Task: estimate the PBE result for Mg4TeSe3 (No. 215).
Answer: crystallographic density Dx 3.345 g/cm^3, mean nearest-neighbour distance 2.634 Å, length of lattice vector a 6.120 Å, average bond length from Te to its 4 closest atoms 2.760 Å and average bond length from Se to its 4 closest atoms 2.615 Å

Task: estimate the PBE+D3(BJ) result for a freestanding sheet of HfSSe (No. 12) (1 layer thick).
Answer: electron effective mass 0.31 mₑ

Q: What does LDA give for the (11-20) surface of InZnNiSb (No. 156) (4.2 Å slab)?
A: The workfunction is 4.59 eV.

Task: estimate the PBE result for the (0 0 1) surface of W2Ti (No. 69) (6.7 Å slab).
Answer: surface energy σ 3.10 J/m²

Q: What does PBEsol give for the point defect Cl_S (next to 4 Cd) in ZnCd3S2Se2 (No. 160) (with 12.5% chlorine)?
A: The length of lattice vector a is 4.156 Å, the unit cell dimension c is 40.91 Å, the mean dopant–neighbour distance over the 4 closest atoms is 2.739 Å and the volumetric strain based on volume per atom is 1.954 %.

Q: What does PBEsol give for the neutral point defect Ga_Al in AlGa2N3 (No. 44) (cell size N_atoms = 30)?
A: The average outward displacement of the defect's nearest neighbors is 0.048 Å and the max. displacement of host atoms is 0.049 Å.

Q: What does PBEsol give for the (010) surface of Ni2GeSi (Pmc21) (5.6 Å film)?
A: The surface energy σ is 2.22 J/m².

Q: What does rev-vdW-DF2 give for a freestanding sheet of 2H-tungsten ditelluride (4 layers thick)?
A: The conduction band minimum below the vacuum level is 3.96 eV.

Task: estimate the PBEsol result for the (0001) surface of AlMoSi (No. 153) (4.4 Å slab) (remark: doubtful).
Answer: N(E) within ~0.2 eV of EF 0.307 states/eV per atom

Task: estimate the PBE result for the (11-20) surface of Ga3PAsSb (No. 156) (8.1 Å slab) (remark: doubtful: it includes the strain energy of another functional's geometry).
Answer: surface energy σ 0.45 J/m²

Q: What does PET-OMat-S+D3(BJ) (machine-learned potential) give for the point defect Br_S in AlInS3 (No. 161) (substitution level 1/18)?
A: The substitution energy is 0.33 eV.

Task: estimate the PBE result for the point defect Si_Al in Al2YLaO6 (No. 44) (substitution level 1/8).
Answer: length of lattice vector a 5.357 Å, unit cell dimension b 7.457 Å, unit cell dimension c 5.367 Å, mean dopant–neighbour distance over the 6 closest atoms 1.823 Å and volumetric strain based on volume per atom -0.892 %

Task: estimate the HSE06@PBE result for the (1 1 1) surface of cubic rubidium selenide (4.6 Å slab).
Answer: conduction band minimum below the vacuum level 1.20 eV

Task: estimate the SevenNet-l3i5+D3(BJ) (machine-learned potential) result for ZnCdMgO3 (No. 11).
Answer: GH 57.32 GPa, modulus of elasticity (Hill average) 152.4 GPa, VRH Poisson's ratio 0.329, longitudinal sound velocity vl (polycrystalline) 5.938 km s⁻¹, polycrystalline shear wave velocity 2.997 km s⁻¹ and Debye characteristic temperature from elastic data 451.9 K

Q: What does LDA give for GeSiO4 (No. 65) (remark: doubtful: it includes the strain energy of another functional's geometry)?
A: The formation energy per atom is -2.50 eV per atom.

Q: What does PBEsol give for Mo2W3 (No. 69)?
A: The V/N is 15.6 Å³/atom.

Q: What does r2SCAN give for the (100) surface of Ga5P2As3 (Imm2) (3.9 Å film)?
A: The ionization potential (IP) is 5.60 eV.

Q: What does PBE give for the (1 0 0) surface of güggenite (Cu2MgO3) (4.1 Å slab) (remark: doubtful)?
A: The conduction band minimum below the vacuum level is 5.10 eV.

Task: estimate the HSE06@PBE result for the (0 0 1) surface of low cristobalite (silica) (8.8 Å slab).
Answer: conduction band minimum below the vacuum level 4.02 eV
As measured, SiO2 (amorphous) has an electron affinity of 0.9 eV (298 K).

Q: What does PBEsol give for the point defect W_Ta (6-fold site) in AlTa3C2 MAX phase (with 16.7% tungsten)?
A: The N(E) within ~0.4 eV of EF is 0.309 states/eV per atom.

Task: estimate the PBE result for the (10-10) surface of WTiN2 (P-3m1) (4.9 Å film).
Answer: surface energy σ 1.92 J/m²

Task: estimate the LDA result for ScAg2 (I4/mmm) (remark: doubtful: it includes the strain energy of another functional's geometry).
Answer: formation energy per atom -0.32 eV per atom

Task: estimate the PBE result for the (0 0 1) surface of germanium (Ge) (8.5 Å thick hydrogen-passivated film).
Answer: calculated electronic band gap 1.24 eV

Task: estimate the PET-MAD-S 1.6 (machine-learned potential) result for PdPtGeSi (No. 11).
Answer: GH 60.24 GPa, modulus of elasticity (Hill average) 158.1 GPa, VRH Poisson's ratio 0.312, longitudinal sound velocity vl (polycrystalline) 4.549 km s⁻¹, polycrystalline shear wave velocity 2.378 km s⁻¹ and Debye characteristic temperature from elastic data 316.5 K

Task: estimate the MACE-MPA-0 (machine-learned potential) result for PbGeSi (Cm).
Answer: V/N 27.6 Å³/atom

Q: What does PBE give for the (11-20) surface of AlB2-type Ga2Ca (No. 191) (4.3 Å slab)?
A: The surface energy σ is 0.86 J/m².

Task: estimate the PET-OMat-S (machine-learned potential) result for tetragonal platinum(II) sulfide.
Answer: V/N 19.0 Å³/atom
Experimentally, PtS (P42/mmc) has a volume of 18.36 Å³/atom (diffraction).

Task: estimate the LDA result for a freestanding sheet of TiZrSe2Te2 (No. 6) (2 layers thick) (remark: doubtful).
Answer: workfunction 5.25 eV

Q: What does PBE give for the point defect Cd_In (site 3 of 6) in In3As2Sb (No. 6) (substitution level 1/12)?
A: The length of lattice vector a is 7.790 Å, the unit cell dimension b is 4.430 Å, the unit cell dimension c is 11.02 Å, the mean dopant–neighbour distance over the 4 closest atoms is 2.708 Å and the volumetric strain based on volume per atom is -0.428 %.

Q: What does PET-OMat-S (machine-learned potential) give for In3P2Sb (No. 6)?
A: The V/N is 29.5 Å³/atom.

Q: What does LDA give for the (10-10) surface of MoTaN2 (No. 164) (7.4 Å slab)?
A: The N(E) within ~0.2 eV of EF is 0.389 states/eV per atom.

Q: What does PBEsol give for the (11-20) surface of MgBC (P-6m2) (7.1 Å film)?
A: The N(E) within ~0.2 eV of EF is 0.203 states/eV per atom.